Computed values

With PBEsol, we obtain for tetragonal Sc2BiSb [P4/mmm] a volume per atom of 25.4 Å³/atom.
With PET-OMAD-S (machine-learned potential), we obtain for cubic Al4SbAs3 [P-43m] a polycrystalline shear modulus in the Voigt-Reuss-Hill approximation of 34.12 GPa, a Hill Young's modulus EH of 86.52 GPa, a highest zone-center phonon frequency of the computed cell of 375.4 cm⁻¹, an AlAs–AlSb mixing energy (F-43m endmembers as reference) of 21.96 meV atom⁻¹, a Poisson's ratio (Voigt–Reuss–Hill average) of 0.268 and a Vickers hardness predicted by an empirical model of 5.152 GPa.
With PBEsol, we obtain for CaF2 [Fm-3m] (at 10 GPa) a hole effective mass (harmonic mean over directions) of 1.750 mₑ.
With PBEsol, we obtain for CdZnTe2 [P3m1] a mass density of 5.785 g/cm3, an average nearest-neighbour interatomic distance of 2.682 Å, an a-axis lattice constant of 4.424 Å, a lattice constant c of 7.332 Å and an average distance from the Zn site to its 4 nearest neighbors of 2.668 Å.
With LDA, we obtain for cassiterite (SnO2) (pressure: 4 GPa) an effective mass of electrons of 0.19 mₑ. In the lab, SnO2 (rutile, P42/mnm) at ambient pressure shows an electron mass of 0.24 m_e.
Calculations on ferroelectric NaNO2 (biaxially strained by -0.5% in the (010) plane) with MACE-MPA-0 (machine-learned potential) yield a strain energy per atom of 0.098 meV atom⁻¹ and a mean in-plane normal stress in the tension-positive convention of -0.223 GPa.
Calculations on hexagonal Ta2MoN3 [P-6m2] with LDA yield a near-Fermi-level density of states (DOS, window half-width ≈ 0.2 eV) of 0.383 states/eV per atom.
With PW91, we obtain for zinc-blende CdSe [F-43m] (-2.4% uniaxial strain along [001]) an effective mass of electrons of 0.05 mₑ. In experiments on CdSe (F-43m), the electron mass is 0.119 m_e (film, doped, 10.5 nm, 4.2 K, cyclotron resonance).
Calculations on trigonal YScAlN3 [P3m1] (biaxially strained by -3% in the (0001) plane) with PBEsol yield a polycrystalline shear modulus in the Voigt-Reuss-Hill approximation of 146.8 GPa, a Hill Young's modulus EH of 366.8 GPa, a C11 of 442.3 GPa, a C12 of 163.8 GPa, a C13 of 118.6 GPa and a C33 of 506.4 GPa.
Calculations on cubic perovskite YRh3B with PBEsol yield a Poisson's ratio (Voigt–Reuss–Hill average) of 0.294, a longitudinal wave speed cL in a polycrystal of 5.916 km/s, an aggregate shear-wave velocity VS of 3.197 km/s and a Debye temperature derived from elastic moduli of 437.8 K.
Calculations on trigonal AgNiAl3 [P3m1] with PBEsol yield an in-plane ρ0 × λ (⊥ c) of 14.11 10⁻¹⁶ Ω m², a ρ0λ along c of 19.22 10⁻¹⁶ Ω m², a Poisson's ratio (Voigt–Reuss–Hill average) of 0.256, a longitudinal wave speed cL in a polycrystal of 6.322 km/s, an aggregate shear-wave velocity VS of 3.619 km/s and a Debye temperature derived from elastic moduli of 482.2 K.
With PET-OMat-S (machine-learned potential), we obtain for Al2PSb [P3m1] (-3% biaxial strain in the (0001) plane) a strain energy per atom of 18.93 meV atom⁻¹ and a mean in-plane normal stress in the tension-positive convention of -4.066 GPa.
Calculations on layered hexagonal MgMoN2 (biaxially strained by -1% in the (0001) plane) with PBEsol (remark: without LO-TO splitting) yield a highest-frequency Γ mode without LO–TO splitting of 794 cm⁻¹.
Calculations on Sc3PbC [Pm-3m] with PET-OMAD-S (machine-learned potential) yield a bulk modulus K of 97 GPa.
Calculations on WVN [R3m] with LDA yield a near-Fermi-level density of states (DOS, window half-width ≈ 0.2 eV) of 0.614 states/eV per atom and a ⟨vF⟩ of 3.522 10⁵ m/s.
Calculations on rhombohedral Ba2CuO2Cl [R-3m] (uniaxial [0001] strain of +1%) with PET-MAD-S 1.6 (machine-learned potential) yield a minimum optical phonon frequency ω_min at the Γ point (imaginary modes negative) of 42.37 cm⁻¹, a lattice thermal conductivity at 300 K, averaged over x, y and z of 3.455 W/m·K, a κL (⊥ c, 300 K) of 3.923 W/m·K, a κL,c(300 K) of 2.519 W/m·K and a κl,avg (300 K, no isotope scattering) of 3.482 W/m·K.